hybrid DFT (HSE06) predicts that vacancy-ordered double perovskite Rb₂PdBr₆ (Fm3̄m, #225) has a calculated direct band gap of 1.28 eV.
DFT (r2SCAN) gives Nb4 Si3 Ti1 (I4/mcm, #140) a calculated E_gap of 0.00 eV.
DFT (r2SCAN) gives Fe13 Sb1 Zr6 (I4/mcm, #140) an E_form of -0.11 eV per atom.
DFT-PBE predicts that Cl7 Co2 Cr1 (Cmcm, #63) has an average volume per atom of 26.3 Å³/atom.
DFT (r2SCAN) gives B1 K1 O4 Si1 (I4̄, #82) a crystal density of 2.74 g/cm3, an energy above the lowest-energy combination of other phases of 40 meV/atom and a crystal binding energy relative to isolated atoms of 6.00 eV per atom.
r²SCAN+rVV10 gives S2 Si1 (P3₁21, #152) an E_form of -0.63 eV per atom. When S2 Si1 (Ibam) is measured, the formation enthalpy is -250 kJ/mol, or -0.88 eV/atom (298 K, thermochemical tables).
DFT (r2SCAN) gives Ca2 Mn3 O8 (R3̄m, #166) a crystal density of 4.12 g/cm3, an energy above the lowest-energy combination of other phases of 40 meV/atom and a crystal binding energy relative to isolated atoms of 5.30 eV per atom.
DFT (r2SCAN) predicts that cubic perovskite RbNbO₃ has a crystal density of 5.70 g/cm3, an energy above the lowest-energy combination of other phases of 52 meV/atom and a crystal binding energy relative to isolated atoms of 5.82 eV per atom.
hybrid DFT (HSE06) predicts that N4 Sn1 Sr2 Zn2 (R3̄m, #166) has a calculated direct band gap of 1.55 eV.
DFT-PBE predicts that Ca1 F6 Ga1 Rb1 (F4̄3m, #216) has a magnetic moment of 0.00 Bohr magnetons per atom.
hybrid DFT (HSE06) gives Bi2 O6 Ti1 Zn1 (R3, #146) a magnetic moment of 0.00 Bohr magnetons per atom.
DFT (r2SCAN) predicts that Ca3 Cu2 Pt2 Si4 (Immm, #71) has a G of 38 GPa and an elastic modulus of 101 GPa.
DFT (r2SCAN) predicts that Mg1 Na6 Si8 (Pa3̄, #205) has a magnetic moment of 0.00 Bohr magnetons per atom.
DFT-PBE gives Al1 Ge1 Y1 (Cmcm, #63) an E_form of -0.67 eV per atom.
DFT-PBEsol predicts that H7 La1 Na1 Re1 (P4̄2₁m, #113) has an E_form of -0.38 eV per atom.
DFT-PBE predicts that I1 Li1 (Pnma, #62) has a magnetic moment of 0.00 Bohr magnetons per atom.
DFT (r2SCAN) predicts that Ac1 Cr2 La1 O6 (P4₂/mnm, #136) (transition: Néel) has a ΔE (magnetically ordered → spin-disordered) of 56 meV per spin, a retention of local moment size upon spin disordering of 101 % and a change in pressure from ordered to disordered local moments of 0.6 GPa.
hybrid DFT (HSE06) predicts that O4 Sc1 V1 (P2/c, #13) has a calculated direct band gap of 3.56 eV. When O4 Sc1 V1 (I41/amd) is measured, the optical gap is 3.49 eV (77 K, lowest band of the luminescence excitation spectrum).
DFT (r2SCAN) predicts that matlockite (PbClF) (P4/nmm) has a crystal density of 7.09 g/cm3, an energy above the lowest-energy combination of other phases of -42 meV/atom and a crystal binding energy relative to isolated atoms of 3.70 eV per atom. In experiments on it, the density is 7.05 g/cm³ (matlockite).
HSE06+D3 predicts that Mo1 O5 V1 (P4/n, #85) has a highest magnetic moment on any atom of 0.33 μB, a magnetization of 0.00 T and an energy change from FM to the most stable non-FM ordering of -51 meV per magnetic atom. In the lab, Mo1 O5 V1 (P4/n) shows an ordered moment of 0.41 μB (for V, 2 K, neutron powder diffraction).
r²SCAN+rVV10 predicts that Ba2 S6 Sn1 Ti1 (P3̄m1, #164) has an E_form of -1.60 eV per atom.
DFT-PBE gives Co2 Si3 Ta2 V1 (Cmcm, #63) an E_form of -0.59 eV per atom.
DFT (r2SCAN) predicts that Ca1 Ge1 O5 Si1 (C2/c, #15) has a G of 69 GPa and an elastic modulus of 180 GPa.
DFT (r2SCAN) gives K2Ca2CuO2(CO3)2 (Ccce) a highest magnetic moment on any atom of 0.50 μB, a magnetization of 0.00 T and an energy change from FM to the most stable non-FM ordering of -65 meV per magnetic atom.